compound & symmetry & case & measured & theory & calculated E$_g$^dir [eV] \\
\hline
low quartz (SiO$_2$) & - & - & SiO2 (P42/mnm): optical gap 8.75 eV (single crystal, 290 K, optical absorption threshold) & PBE+D3(BJ) & 6.025 \\
ordered In0.5Ga0.5AlO3 & Cm, No. 8 & - & - & PBE0@PBE & 5.305 \\
ordered Mg$_{0.6}$Zn$_{0.4}$O & I4/mmm & external pressure of 10 GPa & - & PBE+D3 & 3.489 \\
rhombohedral perovskite KNbO$_3$ & - & - & - & HSE06@PBE & 4.827 \\
HfSn3Se6S2 & - & sheet & - & DFT (LDA) & 0.194 \\
ordered In$_{0.4}$Al$_{0.6}$As & R3m & - & - & r2SCAN+D3(BJ) & 1.323 \\
Pb$_2$BiTaO$_6$ & Amm2 & +1.6% isotropic strain within the (001) plane & - & HSE06@PBE & 2.997 \\
rhombohedral GeSe & R3m & - & GeSe (orthorhombic layered, Pnma): smallest direct gap 1.21 eV (300 K, photoreflectance) & hybrid DFT (HSE06) & 0.691 \\
KLi$_2$AsO$_4$ & I$\bar{4}$2m & - & - & hybrid DFT (HSE06) & 6.374 \\
ordered Sc$_{0.75}$Ga$_{0.25}$N & P4/mmm & in the unit cell of Sc$_3$InN$_4$ & - & DFT-PBEsol & 0.316 \\
Sc3AlN4 & Cmmm & +2% uniaxial strain along [001] & - & hybrid DFT (HSE06) & 1.203 \\
CdZnSSe & P3m1 & +1.5% biaxial strain in the (11-20) plane & Cd0.5Zn0.5S0.5Se0.5 (wurtzite, P63mc): band gap 2.45 eV (film, 300 K, optical transmission) & GLLB-SC & 1.560 \\
brookite TiO$_2$ & Pbca & under +1.8% shear between [010] and [001] & unstrained TiO2 (brookite, Pbca): band gap 3.14 eV & GFN1-xTB (tight binding) & 2.123 \\
CaO$_2$ & I4/mmm & - & - & DFT-PBEsol & 3.005 \\
CsRbAgSbCl$_6$ & F$\bar{4}$3m & - & - & hybrid DFT (HSE06) & 3.273 \\
ordered Sn$_{0.1}$Si$_{0.4}$Ge$_{0.5}$ & I$\bar{4}$m2 & - & - & hybrid DFT (HSE06) & 0.844 \\